First-principles data

## Zr2GaC (zirconium gallium carbide) (space group R3m)
PET-OMat-S (machine-learned potential) results
remark: without LO-TO splitting
highest zone-center phonon: 568 cm⁻¹

## Ti2Nb2SeS (space group Imma), +3.38% shear strain between [010] and [001]
r2SCAN+D3(BJ) results
mean distance to the nearest neighbour: 2.559 Å
shortest distance from Nb to its first shell of neighbours: 2.577 Å
longest distance from Nb to its first shell of neighbours: 3.326 Å

## CGe3HfSi2Ta (space group Cm)
DFT-HSE06 results
calculated band gap: 0.0 eV

## AlAs2Ga3P2 (space group P3m1), uniaxial [1-100] strain of +0.8%
DFT-PBEsol results
calculated smallest direct gap: 0.910 eV

## Ca6OSi2 (space group Fm-3m)
SG4 results
volume: 24 Å³ per atom

## V-Cu compound VCu2 (space group Cmcm), lattice parameters set to VAu2 values
MACE-MPA-0 (machine-learned potential) results
highest zone-centre vibration of the computed cell: 146.4 cm⁻¹

## As2Sn2Te5 (space group P-3m1), (0001) biaxial strain, ε = +2%
rVV10 results
volume: 32 Å³ per atom

## Ga2InPSb2 (space group Cm)
LAK results
calculated band gap: 0.4 eV

## Rb3ZnF6 (rubidium zinc fluoride) (space group P-1)
DFT-HSE06 results
calculated band gap: 0.0 eV

## Hf2Ge (space group I4/mcm)
OFR2 results
density of states within about 0.2 eV of the Fermi level: 0.362 states/eV per atom

## Co-Cu-Al compound CoCuAl (space group I4mm), uniaxial [110] strain of -1.2%
DFT-r2SCAN results
calculated band gap: 0.0 eV

## lanthanum fluoride selenide (LaSeF) (space group R-3m)
WC results
calculated band gap: 2.2 eV
experimental value: LaSeF (P4/nmm): band gap 2.3 eV (powder, diffuse reflectance)

## Cu2ZnO4 (copper zinc oxide) (space group I4_1/amd)
DFT-r2SCAN results
volume: 11 Å³ per atom

## FeGeK2Te4 (space group I-42m), uniaxial [001] strain of -1%
PBEsol+SOC results
magnetic moment: 0.5 μB per atom

## V-Al-W compound VAl2W3 (space group P4/mmm)
MACE-MPA-0 (machine-learned potential) results
volume: 15 Å³ per atom

## AsLaNZn (space group R3m)
DFT-PBEsol results
phonon-limited resistivity at 300 K: 71 μΩ cm

## Sc3InAlN5 (scandium indium aluminum nitride) (space group Imm2)
DFT-r2SCAN results
remark: without LO-TO splitting
highest zone-center phonon: 695 cm⁻¹

## SrCaBi2O6 (space group R3)
HLE16 results
mean electronic relative permittivity: 4.240
long-wavelength refractive index (mean over directions): 2.059
birefringence (extraordinary less ordinary index): 0.028

## Pb5Si3 (space group Amm2)
DFT-r2SCAN results
density: 7.187 g/cm³
mean distance to the nearest neighbour: 2.607 Å
lattice constant a: 4.495 Å
lattice constant b: 8.049 Å
lattice constant c: 14.31 Å
mean distance from Pb to its 4 nearest neighbours: 2.962 Å

## BaMgAu2 (space group R-3m)
BEEF-vdW results
volume: 28 Å³ per atom

## LiSr2AgP2 (lithium strontium silver phosphide) (space group P-6m2)
DFT-PBEsol results
lowest optical phonon at the zone centre (negative if imaginary): 90.14 cm⁻¹

## KLi2Sb (space group R3m)
DFT-PBEsol results
remark: without LO-TO splitting
highest zone-center phonon: 399 cm⁻¹

## tetradymite-type Bi2Te2Se (space group R-3m), -1.5% uniaxial strain along [1-100]
evGW@r2SCAN results
calculated smallest direct gap: 0.736 eV
experimental value: unstrained Bi2Te2Se (R-3m): band gap 0.3 eV

## Be2P4SiSn (space group I-4), +3% (001) biaxial strain, out-of-plane dimension fixed
MACE-MPA-0 (machine-learned potential) results
energy relative to the unstrained cell: 16.63 meV/atom
mean in-plane stress, positive in tension: 4.516 GPa